Calculated properties

Pb2SSe [R-3m] by hybrid DFT (HSE06) -> calculated energy gap 0.9 eV [measured: PbS0.5Se0.5 (alloy, Fm-3m): band gap 0.33 eV (300 K)]
Cu₂ZnSnSe₄ (copper zinc tin selenide) [I4̄2m], at 4 GPa by DFT-PBEsol -> calculated energy gap 0.0 eV [measured: Cu2ZnSnSe4 (tetragonal (kesterite or stannite), I-4) at ambient pressure: band gap 0.93 eV (300 K, spectroscopic ellipsometry)]
In2Al3P2As3 [Cm] by DFT-PBE -> calculated energy gap 1.1 eV
GaIn₃P₃Sb [Pm], -0.5% uniaxial strain along [010] by DFT (LDA) -> calculated energy gap 0.0 eV
tungsten molybdenum oxide W₂MoO₉ [Cmmm] by DFT-PBEsol -> calculated energy gap 0.2 eV
anatase-type zirconium oxide, -3% biaxial strain in the (110) plane, other dimensions held by DFT (LDA) -> calculated energy gap 3.9 eV [measured: unstrained ZrO2 (phase not stated): band gap 5.7 eV (approximate)]
ordered Sn₀.₅Ge₀.₅Se [P4mm] by PBEsol0 -> calculated energy gap 1.0 eV
rock-salt gallium(III) nitride [Fm3̄m] by HSEsol -> calculated energy gap 1.5 eV [measured: GaN (wurtzite, P63mc): band gap 3.39 eV (298 K)]
Al₄Te₂SeS [Pm] by PBE0 -> calculated energy gap 2.8 eV
cubic SrTiO3 [Pm-3m], +1.5% biaxial strain in the (001) plane, other dimensions held by r2SCANh -> calculated energy gap 2.8 eV [measured: unstrained SrTiO3 (perovskite, Pm-3m): band gap 3.3 eV]
LiNbO3 [C2/m], at 12 GPa by HSE06@PBE -> calculated energy gap 4.9 eV [measured: LiNbO3 (trigonal, R3c) at ambient pressure: band gap 4.0 eV]
Ta₂O₅ (tantalum(V) oxide) [Cmmm], -1% biaxial strain in the (010) plane by DFT (LDA) -> calculated energy gap 2.1 eV [measured: Ta2O5 (phase not stated): band gap 4.0 eV (n-type)]
cubic lanthanum aluminum oxide, +1.6% uniaxial strain along [111], other dimensions held by DFT (r2SCAN) -> calculated energy gap 4.0 eV [measured: unstrained LaAlO3 (perovskite, R-3c): band gap 5.6 eV]
ordered W₀.₇₅Mo₀.₂₅Se₂ [Pmm2], at 6 GPa by PBE0 -> calculated energy gap 1.6 eV
lead zirconium niobium oxide Pb₂ZrNbO₆ [P4/mmm], +2% uniaxial strain along [001] by DFT-PBE -> calculated energy gap 0.0 eV
InLiSeTe [I2₁2₁2₁], +0.75% biaxial strain in the (001) plane by HSE06@PBE -> calculated energy gap 2.1 eV
BiSb3Te6 [R3m] by r2SCAN+D3(BJ) (remark: doubtful: the gap is so narrow that the bands may be crossed or inverted) -> calculated energy gap 0.1 eV [measured: BiSb3Te6 (alloy, R-3m): band gap 0.17 eV (FTIR absorption edge)]
Sr6CN2Te [P4/mmm] by hybrid DFT (HSE06) -> calculated energy gap 0.6 eV
Hf3GeO8 [P-4m2], on the lattice of Hf3ZrO8 by DFT (LDA) -> calculated energy gap 0.7 eV
Al₄KO₆I [P6/mmm] by DFT (r2SCAN) -> calculated energy gap 2.3 eV
Ag₃SCl [R3] by HSE06@PBE -> calculated energy gap 1.6 eV
GeC₃O₈ [C2], +3% uniaxial strain along [100] by mBJ -> calculated energy gap 6.7 eV
ordered W₀.₂₅Mo₀.₇₅S₂ [Cm], -1% uniaxial strain along [010] by PBE+D3(BJ) -> calculated energy gap 0.8 eV
ordered WS₁.₂₅Se₀.₇₅ [Pm], +3% biaxial strain in the (001) plane, other dimensions held by GW (G0W0 from PBE) -> calculated energy gap 1.0 eV
ordered Cd₀.₅Zn₀.₅S [P3m1], P3m1 order with 25% unlike pairs by HSE06@PBE -> calculated energy gap 2.4 eV
WCs₄TeO₆ [P3] by DFT (LDA) -> calculated energy gap 2.1 eV
beta-TaNO [P2₁/c], -1.2% uniaxial strain along [001] by PBE0@PBE -> calculated energy gap 3.9 eV [measured: unstrained TaNO (P21/c): band gap 2.4 eV (powder, metal-loaded photocatalyst)]
ordered In₀.₅Al₀.₅N [R3m] by GW (G0W0 from PBEsol) -> calculated energy gap 1.8 eV [measured: In0.5Al0.5N (alloy, wurtzite, P63mc): optical gap 2.56 eV (film, sputtered on sapphire, degenerate n-type 10^20-10^21 cm-3, Burstein-Moss shifted)]
Zn2SSe [P3m1], +1.5% biaxial strain in the (0001) plane by GLLB-SC -> calculated energy gap 2.6 eV
tantalum zirconium carbide Ta₃Zr₂C₅ [I4/mmm] by DFT (r2SCAN) -> calculated energy gap 0.0 eV
intermetallic Ta₆Mo [C2/m] by optB88-vdW -> calculated energy gap 0.0 eV
NaBiS₂ (sodium bismuth disulfide) [I4₁/amd], +2.4% uniaxial strain along [100] by HSE06@PBE -> calculated energy gap 1.0 eV [measured: NaBiS2 (alloy, Fm-3m): band gap 1.4 eV (nanostructure, optical absorption)]